Calculated properties

Pd1 Ta2 (space group #129) / PET-OMat-S (machine-learned potential) / stiffness matrix element C44: 77.22 GPa / Hill-averaged Poisson ratio: 0.349 / longitudinal wave velocity of the polycrystalline aggregate: 4.225 km/s / aggregate shear-wave velocity V$_S$: 2.033 km/s / θ$_D$ from the mean sound velocity: 263.5 K
Al1 Cu3 Ga1 Hf2 Ni1 (space group #156), superlattice with 1/1 periodicity / PET-OMat-S (machine-learned potential) / stiffness matrix element C44: 63.69 GPa / highest Gamma-point phonon wavenumber of the calculated cell: 322.1 cm^-1 / Hill-averaged Poisson ratio: 0.296 / longitudinal wave velocity of the polycrystalline aggregate: 4.744 km/s / aggregate shear-wave velocity V$_S$: 2.554 km/s / θ$_D$ from the mean sound velocity: 344.4 K
Al2 Y1 Zn2 (space group #129) / PET-MAD-S 1.6 (machine-learned potential) / stiffness matrix element C44: 42.59 GPa / highest Gamma-point phonon wavenumber of the calculated cell: 351.7 cm^-1 / Hill-averaged Poisson ratio: 0.278 / longitudinal wave velocity of the polycrystalline aggregate: 5.277 km/s / aggregate shear-wave velocity V$_S$: 2.926 km/s / θ$_D$ from the mean sound velocity: 368.8 K
Ca4 Ge2 La1 Lu1 N2 (space group #123), superlattice with 1/1 periodicity / SevenNet-0 (machine-learned potential) / stiffness matrix element C44: 37.60 GPa / Hill-averaged Poisson ratio: 0.266 / longitudinal wave velocity of the polycrystalline aggregate: 4.885 km/s / aggregate shear-wave velocity V$_S$: 2.760 km/s / θ$_D$ from the mean sound velocity: 325.4 K
Cu1 Ni1 Sn4 (space group #123) / MACE-MPA-0 (machine-learned potential) / stiffness matrix element C44: 7.71 GPa / highest Gamma-point phonon wavenumber of the calculated cell: 152.7 cm^-1 / Hill-averaged Poisson ratio: 0.397 / longitudinal wave velocity of the polycrystalline aggregate: 3.459 km/s / aggregate shear-wave velocity V$_S$: 1.431 km/s / θ$_D$ from the mean sound velocity: 171.6 K
YbNi2As2 (space group I4/mmm) / PET-OMat-S (machine-learned potential) / stiffness matrix element C44: 39.36 GPa / Hill-averaged Poisson ratio: 0.357 / longitudinal wave velocity of the polycrystalline aggregate: 4.248 km/s / aggregate shear-wave velocity V$_S$: 2.004 km/s / θ$_D$ from the mean sound velocity: 267.5 K
SrLaNO (space group R3m) / MACE-MPA-0+D3(BJ) (machine-learned potential) / stiffness matrix element C44: 52.39 GPa / highest Gamma-point phonon wavenumber of the calculated cell: 437.3 cm^-1 / Hill-averaged Poisson ratio: 0.249 / longitudinal wave velocity of the polycrystalline aggregate: 5.434 km/s / aggregate shear-wave velocity V$_S$: 3.142 km/s / θ$_D$ from the mean sound velocity: 397.6 K
Fr2ZnCdAs2 (space group P-6m2), 1 + 1 superlattice / vdW-DF-cx / stiffness matrix element C44: 12.51 GPa / Hill-averaged Poisson ratio: 0.259 / longitudinal wave velocity of the polycrystalline aggregate: 2.833 km/s / aggregate shear-wave velocity V$_S$: 1.616 km/s / θ$_D$ from the mean sound velocity: 166.1 K
Al1 Ba1 Ga3 (space group #107) / MACE-MPA-0 (machine-learned potential) / stiffness matrix element C44: 39.37 GPa / Hill-averaged Poisson ratio: 0.252 / longitudinal wave velocity of the polycrystalline aggregate: 4.027 km/s / aggregate shear-wave velocity V$_S$: 2.318 km/s / θ$_D$ from the mean sound velocity: 268.2 K
As1 Ca1 H1 (space group #160) / PBEsol+D3(BJ) / stiffness matrix element C44: 41.89 GPa / highest Gamma-point phonon wavenumber of the calculated cell: 1811 cm^-1 / Hill-averaged Poisson ratio: 0.257 / longitudinal wave velocity of the polycrystalline aggregate: 4.841 km/s / aggregate shear-wave velocity V$_S$: 2.770 km/s / θ$_D$ from the mean sound velocity: 353.3 K
As1 S1 Sc2 (space group #166) / PET-OMat-S (machine-learned potential) / stiffness matrix element C44: 70.91 GPa / highest Gamma-point phonon wavenumber of the calculated cell: 285.6 cm^-1 / Hill-averaged Poisson ratio: 0.241 / longitudinal wave velocity of the polycrystalline aggregate: 6.154 km/s / aggregate shear-wave velocity V$_S$: 3.596 km/s / θ$_D$ from the mean sound velocity: 443.1 K
TiRh4ZnCdAl (space group P4/mmm), 1 + 1 superlattice / PET-MAD-S 1.6 (machine-learned potential) / stiffness matrix element C44: 88.25 GPa / highest Gamma-point phonon wavenumber of the calculated cell: 300.7 cm^-1 / Hill-averaged Poisson ratio: 0.304 / longitudinal wave velocity of the polycrystalline aggregate: 5.416 km/s / aggregate shear-wave velocity V$_S$: 2.873 km/s / θ$_D$ from the mean sound velocity: 392.7 K
ordered LaZr$_{0.5}$Ti$_{0.5}$Si (space group #115) / MACE-MPA-0 (machine-learned potential) / stiffness matrix element C44: 15.15 GPa / Hill-averaged Poisson ratio: 0.316 / longitudinal wave velocity of the polycrystalline aggregate: 3.937 km/s / aggregate shear-wave velocity V$_S$: 2.044 km/s / θ$_D$ from the mean sound velocity: 239.0 K
Ag1 Mo1 Nb1 Ru4 Ti1 (space group #123), superlattice with 1/1 periodicity / PET-MAD-S 1.6 (machine-learned potential) / stiffness matrix element C44: 88.54 GPa / highest Gamma-point phonon wavenumber of the calculated cell: 304.4 cm^-1 / Hill-averaged Poisson ratio: 0.308 / longitudinal wave velocity of the polycrystalline aggregate: 5.562 km/s / aggregate shear-wave velocity V$_S$: 2.930 km/s / θ$_D$ from the mean sound velocity: 395.0 K
Co1 Mn1 Ni2 (space group #123) / PET-OMat-S (machine-learned potential) / stiffness matrix element C44: 127.3 GPa / Hill-averaged Poisson ratio: 0.273
ordered Mo$_{0.5}$W$_{0.5}$FePt$_2$ (space group #123), superlattice with 1/1 periodicity / PET-OMat-S (machine-learned potential) / stiffness matrix element C44: 124.4 GPa / Hill-averaged Poisson ratio: 0.281 / longitudinal wave velocity of the polycrystalline aggregate: 4.726 km/s / aggregate shear-wave velocity V$_S$: 2.607 km/s / θ$_D$ from the mean sound velocity: 352.4 K
TaPd2Ni (space group I4/mmm) / SevenNet-0 (machine-learned potential) / stiffness matrix element C44: 54.35 GPa / highest Gamma-point phonon wavenumber of the calculated cell: 185.4 cm^-1 / Hill-averaged Poisson ratio: 0.405
Cd2 Co1 Cu3 Mg2 (space group #123), superlattice with 2/2 periodicity / DFT-LDA (remark: doubtful) / stiffness matrix element C44: 80.69 GPa / E$_{MCA}$ (positive: easy axis, negative: easy plane): 0.005 meV per atom / volumetric magnetocrystalline anisotropy K$_{mc}$ (positive for easy axis, negative for easy plane): 0.062 MJ/m³ / m$_L$ (most magnetic element): 0.083 μB / Hill-averaged Poisson ratio: 0.353 / longitudinal wave velocity of the polycrystalline aggregate: 4.477 km/s
Fe1 Ni2 Pt1 (space group #119) / SevenNet-0 (machine-learned potential) / stiffness matrix element C44: 61.41 GPa / Hill-averaged Poisson ratio: 0.400 / longitudinal wave velocity of the polycrystalline aggregate: 4.117 km/s / aggregate shear-wave velocity V$_S$: 1.683 km/s / θ$_D$ from the mean sound velocity: 244.4 K
O1 Sr1 (space group #194) / GGA-PBEsol / stiffness matrix element C44: 38.12 GPa / Hill-averaged Poisson ratio: 0.273 / longitudinal wave velocity of the polycrystalline aggregate: 5.447 km/s / aggregate shear-wave velocity V$_S$: 3.045 km/s / θ$_D$ from the mean sound velocity: 396.2 K; vs measured: O1 Sr1 (cubic, Fm-3m): Poisson's ratio = 0.21 (293 K, polycrystal average from single-crystal data); O1 Sr1 (rock salt, Fm-3m): longitudinal speed of sound = 5.674 km/s (single crystal, 300 K, Hill average from single-crystal constants, ultrasonic pulse), transverse speed of sound = 3.423 km/s (single crystal, 298 K, Hill average from single-crystal constants, ultrasonic pulse), Debye temperature = 438.5 K (296 K, from elastic constants, Hill average of single-crystal elastic constants, ultrasonic pulse)
Co1 Fe2 Ni4 W1 (space group #123), superlattice with 1/1 periodicity / PET-OMat-S (machine-learned potential) / stiffness matrix element C44: 132.3 GPa / Hill-averaged Poisson ratio: 0.284 / longitudinal wave velocity of the polycrystalline aggregate: 5.441 km/s / aggregate shear-wave velocity V$_S$: 2.987 km/s / θ$_D$ from the mean sound velocity: 439.3 K
Cu1 In1 Pt1 Zr1 (space group #131) / MACE-MPA-0 (machine-learned potential) / stiffness matrix element C44: 67.08 GPa / highest Gamma-point phonon wavenumber of the calculated cell: 175.9 cm^-1 / Hill-averaged Poisson ratio: 0.369 / longitudinal wave velocity of the polycrystalline aggregate: 4.196 km/s / aggregate shear-wave velocity V$_S$: 1.914 km/s / θ$_D$ from the mean sound velocity: 246.2 K
Al2 S1 Se2 (space group #109) / PET-OMat-S (machine-learned potential) / stiffness matrix element C44: 19.02 GPa / highest Gamma-point phonon wavenumber of the calculated cell: 481.5 cm^-1 / Hill-averaged Poisson ratio: 0.216 / longitudinal wave velocity of the polycrystalline aggregate: 4.275 km/s / aggregate shear-wave velocity V$_S$: 2.572 km/s / θ$_D$ from the mean sound velocity: 278.4 K
Cu3 Ni1 Pt4 (space group #123) / SevenNet-0 (machine-learned potential) / stiffness matrix element C44: 74.48 GPa / highest Gamma-point phonon wavenumber of the calculated cell: 219.1 cm^-1 / Hill-averaged Poisson ratio: 0.366 / longitudinal wave velocity of the polycrystalline aggregate: 4.328 km/s / aggregate shear-wave velocity V$_S$: 1.988 km/s / θ$_D$ from the mean sound velocity: 277.4 K
As1 Fr1 Zn1 (space group #187) / PET-MAD-S 1.6 (machine-learned potential) / stiffness matrix element C44: 11.00 GPa / Hill-averaged Poisson ratio: 0.263 / longitudinal wave velocity of the polycrystalline aggregate: 3.143 km/s / aggregate shear-wave velocity V$_S$: 1.783 km/s / θ$_D$ from the mean sound velocity: 185.6 K
B4 MgO / GGA-PBEsol / stiffness matrix element C44: 60.80 GPa / Hill-averaged Poisson ratio: 0.336 / longitudinal wave velocity of the polycrystalline aggregate: 7.701 km/s / aggregate shear-wave velocity V$_S$: 3.825 km/s / θ$_D$ from the mean sound velocity: 560.5 K; vs measured: MgO (Fm-3m): Poisson's ratio = 0.18 (298 K); MgO (periclase, Fm-3m): Debye temperature = 946 K (single crystal); MgO (rock salt, Fm-3m): longitudinal speed of sound = 9.696 km/s (293 K, Hill average of single-crystal constants, resonance), transverse speed of sound = 6.039 km/s (293 K, Hill average of single-crystal constants, resonance)
ordered CuIn$_{0.5}$Ga$_{0.5}$O$_2$ (space group #166), superlattice with 1/1 periodicity / SevenNet-0 (machine-learned potential) / stiffness matrix element C44: 13.57 GPa / Hill-averaged Poisson ratio: 0.395 / longitudinal wave velocity of the polycrystalline aggregate: 5.429 km/s / aggregate shear-wave velocity V$_S$: 2.263 km/s / θ$_D$ from the mean sound velocity: 325.9 K
LiNbO3-type MgTiO$_3$ (space group #161) / rigid-ion Morse (force field) / stiffness matrix element C44: 97.94 GPa / Hill-averaged Poisson ratio: 0.274 / longitudinal wave velocity of the polycrystalline aggregate: 9.266 km/s / aggregate shear-wave velocity V$_S$: 5.170 km/s / θ$_D$ from the mean sound velocity: 788.0 K; vs measured: MgTiO3 (R-3): Debye temperature = 687 K (from elastic constants, from the density and sound velocities measured by Liebermann); MgTiO3 (ilmenite structure, R-3): longitudinal speed of sound = 8.38 km/s (polycrystal), transverse speed of sound = 4.49 km/s (polycrystal)
Fe2 Ta3 (space group #139) / EAM (force field) / stiffness matrix element C44: 58.72 GPa / highest Gamma-point phonon wavenumber of the calculated cell: 213.3 cm^-1 / Hill-averaged Poisson ratio: 0.382 / longitudinal wave velocity of the polycrystalline aggregate: 3.555 km/s / aggregate shear-wave velocity V$_S$: 1.555 km/s / θ$_D$ from the mean sound velocity: 212.2 K
B4 Mo1 Nb1 (space group #191), superlattice with 1/1 periodicity / PET-OMAD-S (machine-learned potential) / stiffness matrix element C44: 191.2 GPa / Hill-averaged Poisson ratio: 0.230 / longitudinal wave velocity of the polycrystalline aggregate: 8.310 km/s / aggregate shear-wave velocity V$_S$: 4.923 km/s / θ$_D$ from the mean sound velocity: 785.1 K
V2CSn MAX phase (space group P63/mmc) / PET-MAD-S 1.6 (machine-learned potential) / stiffness matrix element C44: 89.91 GPa / Hill-averaged Poisson ratio: 0.269 / longitudinal wave velocity of the polycrystalline aggregate: 5.973 km/s / aggregate shear-wave velocity V$_S$: 3.360 km/s / θ$_D$ from the mean sound velocity: 468.3 K
3R-WSe2 (space group R3m) / rVV10 / stiffness matrix element C44: 13.75 GPa / Hill-averaged Poisson ratio: 0.238